Calculated properties

Experiment gives SbSI (Pnma) a smallest direct gap of 1.88 eV (paraelectric, along c, 298 K, E parallel to c, absorption edge). At the HSE06 level, SbSI in Pnma, no. 62 shows a calculated minimum vertical gap between the valence and conduction bands of 2.47 eV.
Experimentally, BaAu2S2 (I41/amd) has a band gap of 2.49 eV. According to HSE06, the barium gold sulfide BaAu$_{2}$S$_{2}$ in I4$_{1}$/amd, no. 141 has a calculated minimum vertical gap between the valence and conduction bands of 2.49 eV.
At the HSE06 level, Ba$_{2}$AuAsF$_{2}$ in P6$_{3}$/mmc, no. 194 shows a calculated minimum vertical gap between the valence and conduction bands of 0.08 eV, a density of 6.76 g/cm^3 and an energy above the lowest-energy combination of other phases of 52 meV atom⁻¹.
At the r2SCAN+rVV10 level, RuPSe in P2$_{1}$/c, no. 14 shows a calculated minimum vertical gap between the valence and conduction bands of 0.97 eV.
At the HSE06+D3 level, InSiTe$_{3}$ in R-3, no. 148 shows a calculated minimum vertical gap between the valence and conduction bands of 1.28 eV, a density of 6.03 g/cm^3 and an energy above the lowest-energy combination of other phases of -74 meV atom⁻¹.
According to r2SCAN+U+rVV10, W$_{2}$HI$_{2}$Br$_{3}$ in Ama2, no. 40 has a calculated minimum vertical gap between the valence and conduction bands of 3.02 eV.
At the r2SCAN+rVV10 level, Ba$_{2}$InO$_{3}$Cl in P4/nmm, no. 129 shows a calculated minimum vertical gap between the valence and conduction bands of 3.27 eV.
At the r²SCAN level, the bismuth fluoride BiF$_{3}$ in Pnma, no. 62 shows a calculated minimum vertical gap between the valence and conduction bands of 5.41 eV.
According to r2SCAN+rVV10, Sr[B(OH)$_{4}$]$_{2}$ in P4/nnc, no. 126 has a calculated minimum vertical gap between the valence and conduction bands of 4.68 eV.
According to HSEsol, Al$_{4}$BAs$_{5}$ in I-4, no. 82 has a calculated minimum vertical gap between the valence and conduction bands of 2.29 eV, a density of 4.01 g/cm^3 and an energy above the lowest-energy combination of other phases of 77 meV atom⁻¹.
As measured, Bi2S3 (Pnma) has a smallest direct gap of 1.7 eV (electrodeposited film). At the HSE06 level, the bismuth sulfide Bi$_{2}$S$_{3}$ in Pnma, no. 62 shows a calculated minimum vertical gap between the valence and conduction bands of 1.83 eV.
At the r2SCAN+U+rVV10 level, MnTiI2Cl2 in P2/m shows a calculated minimum vertical gap between the valence and conduction bands of 2.29 eV.
In the lab, SrGeO3 (Pm-3m) shows a smallest direct gap of 3.5 eV (cubic perovskite). According to HSE06, cubic perovskite SrGeO$_{3}$ has a calculated minimum vertical gap between the valence and conduction bands of 2.85 eV.
At the HSE06 level, NiMnS2 in P63mc shows a calculated minimum vertical gap between the valence and conduction bands of 2.31 eV.
At the HSE06 level, the potassium silver oxide KAgO in Cmc2$_{1}$, no. 36 shows a calculated minimum vertical gap between the valence and conduction bands of 2.68 eV.
According to r2SCANh, the rubidium potassium niobium oxide RbKNb$_{2}$O$_{6}$ in Cm, no. 8 has a calculated minimum vertical gap between the valence and conduction bands of 3.75 eV, a density of 5.10 g/cm^3 and an energy above the lowest-energy combination of other phases of 20 meV atom⁻¹.